First-principles data

CsCl3 in R-3m
functional: DFT (r2SCAN)
formation enthalpy: -1.19 eV per atom

TaMoTe4 in Amm2
functional: BEEF-vdW
mean atomic volume: 27.9 Å3/atom

NpBr3 in P6_3/m
functional: HSE06+SOC
magnetization M: 0.92 Bohr magnetons per atom

Ti4AlC2O in P-6m2
functional: r2SCAN+rVV10
average DOS within approximately ±0.2 eV of the Fermi level: 0.358 states/eV per atom

Cs2IrF6 in Fm-3m
functional: DFT (r2SCAN)
mean atomic volume: 20.3 Å3/atom
observed: Cs2IrF6 (P-3m1): volume = 18.78 Å³/atom (296 K, diffraction)

Ho2CN2O2 in P-3m1, at 20 GPa
functional: SevenNet-0 (machine-learned potential)
mean atomic volume: 12.3 Å3/atom

PtPd3Ni4 in I4/mmm
functional: rMS-RPBEl
average DOS within approximately ±0.2 eV of the Fermi level: 1.104 states/eV per atom
spin polarisation in the vicinity of the Fermi level: -70.14 %
largest atomic spin magnetic moment: 0.881 Bohr magnetons

ZrHfSe2Te2 in P2/m
functional: vdW-DF3-opt1
mean atomic volume: 27.3 Å3/atom

YbPd2Pt in P4/mmm, (001) biaxial strain, ε = -1.6%
functional: DFT (r2SCAN)
remark: doubtful: the average over energy may be far from the value at the Fermi level itself, and can even change the other way
average DOS within approximately ±0.2 eV of the Fermi level: 4.462 states/eV per atom

Ag2PbSe3 in Cmc2_1
functional: TASK
theoretical E_gap: 0.00 eV

SnSTe in Cm
functional: r2SCAN+rVV10
⟨d⟩ from the Sn site to its 6 NNs: 3.040 Å

LuCu3P2 in P-3m1
functional: DFT-PBEsol
theoretical E_gap: 0.00 eV

C5FeO5 in C2/c
functional: HSE06+D3(BJ)
theoretical E_g (direct): 4.904 eV

Hg2ZnSb2 in P3m1, (0001) biaxial strain, ε = -1%
functional: DFT (r2SCAN)
strain perpendicular to the (0001) plane: 0.960 %

BiMoN3 in Ama2
functional: SevenNet-l3i5 (machine-learned potential)
mean atomic volume: 16.3 Å3/atom

SnSiP2 in I-42d
functional: DFT (r2SCAN)
density: 4.001 g/cm3
mean nearest-neighbor separation: 2.400 Å
a-axis length: 6.551 Å
unit cell dimension c: 8.075 Å
⟨d⟩ from the Sn site to its 4 NNs: 2.857 Å

Pt2NiAgAl6 in P3m1
functional: hybrid DFT (HSE06)
formation enthalpy: -0.75 eV per atom

Mn2PtNiN in P4/mmm, at 10 GPa
functional: DFT (LDA)
magnetization M: 1.23 Bohr magnetons per atom

TiCoAl in P-62m
functional: WC
remark: doubtful: it includes the strain energy of another functional's geometry
formation enthalpy: -0.53 eV per atom

PtCu3 in P4/nmm, (001) biaxial strain, ε = +2.4%
functional: DFT (LDA)
theoretical E_gap: 0.00 eV
observed: unstrained PtCu3 (disordered fcc (A1), Fm-3m): band gap = 0 eV (metallic, no gap)

TiVO4 in I-4m2, (001) biaxial strain, ε = -0.75%
functional: PET-OMat-S (machine-learned potential)
E_strain: 1.076 meV/atom
mean biaxial stress (tension positive): -1.982 GPa

In2Al5N6As in R3m
functional: WC
remark: doubtful: it includes the strain energy of another functional's geometry
formation enthalpy: -0.86 eV per atom

L21 Ni2CuSn, (111) biaxial strain, ε = -3%
functional: DFT (r2SCAN)
a-axis length: 5.853 Å
density: 9.949 g/cm3
mean nearest-neighbor separation: 2.494 Å
shortest Sn–X distance (X in the first shell): 2.516 Å
distance from tin to the furthest atom in its first coordination sphere: 2.589 Å
strain perpendicular to the (111) plane: 2.681 %
observed: unstrained Ni2CuSn (Fm-3m): a = 5.932 Å (diffraction)

CdZn2HgSe4 in I-4
functional: DFT (r2SCAN)
theoretical E_gap: 0.87 eV